Computed values

Mg3Hg4Se2Te5 in R3m (at 4 GPa) was studied in HSE06, where its lattice parameter a equals 4.410 Å, its c equals 74.78 Å, its ρ equals 6.610 g/cc, its average nearest-neighbor distance ⟨d_NN⟩ equals 2.667 Å, its smallest first-neighbour distance of magnesium equals 2.520 Å and its d_max from Mg to its first coordination shell equals 2.732 Å.

Within r2SCAN, GeSi3C3Sn in P3m1 is found to have a lattice parameter a of 3.380 Å, a c of 22.77 Å, a ρ of 4.595 g/cc, an average nearest-neighbor distance ⟨d_NN⟩ of 1.992 Å, a smallest first-neighbour distance of tin of 2.117 Å and a d_max from Sn to its first coordination shell of 2.220 Å.

Within HSE06, hexagonal Mg3S2Te in P6_3mc, hexagonal is found to have a lattice parameter a of 4.200 Å, a c of 20.35 Å, a ρ of 2.827 g/cc and an average nearest-neighbor distance ⟨d_NN⟩ of 2.499 Å.

Within HSE06+D3, monoclinic CBr3F3Ge in C2/m, monoclinic (at 1 GPa) is found to have a lattice parameter a of 12.13 Å, a cell parameter along the b axis of 9.249 Å, a c of 6.586 Å, a ρ of 3.429 g/cc, an average nearest-neighbor distance ⟨d_NN⟩ of 1.770 Å and a smallest first-neighbour distance of carbon of 1.339 Å.

rhombohedral W6Cu7 in R-3m, rhombohedral (+1% uniaxial strain along [1-100]) was studied in r2SCAN, where its lattice parameter a equals 4.827 Å, its c equals 25.83 Å, its ρ equals 14.92 g/cc, its average nearest-neighbor distance ⟨d_NN⟩ equals 2.480 Å, its smallest first-neighbour distance of tungsten equals 2.428 Å and its d_max from W to its first coordination shell equals 3.055 Å.

orthorhombic Fe2PtAu3Ir2 in Pmmm, orthorhombic (-1.6% biaxial strain in the (010) plane) was studied in PBEsol, where its lattice parameter a equals 3.867 Å, its cell parameter along the b axis equals 4.012 Å, its c equals 7.553 Å, its ρ equals 18.16 g/cc, its average nearest-neighbor distance ⟨d_NN⟩ equals 2.692 Å and its smallest first-neighbour distance of gold equals 2.690 Å.

Ni2Cu7 in P-31m was studied in r2SCAN, where its lattice parameter a equals 4.340 Å, its c equals 6.154 Å, its ρ equals 9.302 g/cc and its average nearest-neighbor distance ⟨d_NN⟩ equals 2.499 Å.

Within r2SCAN, monoclinic Ba2InTe4 in P2_1/m, monoclinic is found to have a lattice parameter a of 8.370 Å, a cell parameter along the b axis of 6.834 Å, a c of 9.963 Å, a ρ of 5.496 g/cc, an average nearest-neighbor distance ⟨d_NN⟩ of 3.004 Å and a lattice angle β of the conventional cell of 107.4 degrees.

Within PBEsol, trigonal Mn4FeAl2O in P-3m1, trigonal is found to have a lattice parameter a of 2.630 Å, a c of 14.70 Å, a ρ of 6.515 g/cc and an average nearest-neighbor distance ⟨d_NN⟩ of 2.306 Å.

hexagonal Nb3AlN2 in P6_3/mmc, hexagonal (-3% biaxial strain in the (0001) plane) was studied in r2SCAN, where its lattice parameter a equals 2.994 Å, its c equals 20.00 Å, its ρ equals 7.139 g/cc, its average nearest-neighbor distance ⟨d_NN⟩ equals 2.303 Å, its smallest first-neighbour distance of niobium equals 2.188 Å and its d_max from Nb to its first coordination shell equals 2.222 Å.

tetragonal TaV7 in I4/mmm, tetragonal (at 8 GPa) was studied in r2SCAN, where its lattice parameter a equals 4.222 Å, its c equals 11.99 Å, its ρ equals 8.349 g/cc, its average nearest-neighbor distance ⟨d_NN⟩ equals 2.562 Å, its smallest first-neighbour distance of tantalum equals 2.624 Å and its d_max from Ta to its first coordination shell equals 2.624 Å.

Within HSE06, tetragonal SrZrN2 in I-42d, tetragonal is found to have a lattice parameter a of 5.792 Å, a c of 8.504 Å, a ρ of 4.817 g/cc, an average nearest-neighbor distance ⟨d_NN⟩ of 2.201 Å, a smallest first-neighbour distance of strontium of 2.586 Å and a d_max from Sr to its first coordination shell of 2.586 Å.

rhombohedral Ni3Cu4 in R3m, rhombohedral was studied in PBEsol, where its lattice parameter a equals 2.480 Å, its c equals 42.78 Å, its ρ equals 9.404 g/cc and its average nearest-neighbor distance ⟨d_NN⟩ equals 2.468 Å.

rhombohedral Mg3Ga2O6 in R3m, rhombohedral was studied in HSE06, where its lattice parameter a equals 3.215 Å, its c equals 40.72 Å, its ρ equals 4.214 g/cc and its average nearest-neighbor distance ⟨d_NN⟩ equals 1.950 Å.

Measurements on HfB12 (Fm-3m) find a = 7.377 Å. Within r2SCAN, cubic HfB12 in Fm-3m, cubic is found to have a lattice parameter a of 7.369 Å, a ρ of 5.116 g/cc and an average nearest-neighbor distance ⟨d_NN⟩ of 1.754 Å.

Experimentally, unstrained ZrB2 (C32, P6/mmm) has a = 3.172 Å. Experimentally, unstrained ZrB2 (P6/mmm) has a density of 6.11 g/cm³ (theoretical density). AlB2-type ZrB2 in P6/mmm, hexagonal (-1% uniaxial strain along [1-100]) was studied in r2SCAN, where its lattice parameter a equals 3.144 Å, its c equals 3.562 Å, its ρ equals 6.116 g/cc, its average nearest-neighbor distance ⟨d_NN⟩ equals 2.052 Å, its smallest first-neighbour distance of boron equals 1.808 Å and its d_max from B to its first coordination shell equals 1.825 Å.